{"compound": "AuCa2P2Pd", "space_group": "P-6m2", "method": "HSEsol+SOC", "calculated VBM–CBM gap [eV]": 0.00}
{"compound": "AlGa2Te3", "space_group": "C2/m", "method": "r2SCAN+D3(BJ)", "formation energy per atom [eV/atom]": -0.43}
{"compound": "Ag2Br6PbSn", "space_group": "Cm", "system": "+2% biaxial strain in the (001) plane, other dimensions held", "method": "DFT-PBEsol", "calculated Eg (direct) [eV]": 2.321}
{"compound": "SnTe2Zn", "space_group": "R3m", "system": "at 1 GPa", "method": "N12-SX", "calculated Eg (direct) [eV]": 0.689}
{"compound": "CaF6Zr", "space_group": "Fm-3m", "system": "on the lattice of CaTiF6", "method": "TM", "calculated Eg (direct) [eV]": 7.317}
{"compound": "half-Heusler GeIrNb", "method": "PBE0+SOC", "volume per atom [Å³ per atom]": 17.7, "experiment": "GeIrNb (Pnma): volume 15.52 Å³/atom (diffraction)"}
{"compound": "Al2Br4HgPb", "space_group": "C2/m", "method": "optB86b-vdW", "calculated VBM–CBM gap [eV]": 0.00}
{"compound": "AsClSe", "space_group": "P3m1", "method": "HSE06+D3(BJ)", "remark": "doubtful: it includes the strain energy of another functional's geometry", "formation energy per atom [eV/atom]": -0.36}